Benchmark for Ba2Re6S11 (R-3c)

Volume: calculated: r2SCAN 20.86 Å³/atom | expt.: 20.41 Å³/atom (diffraction)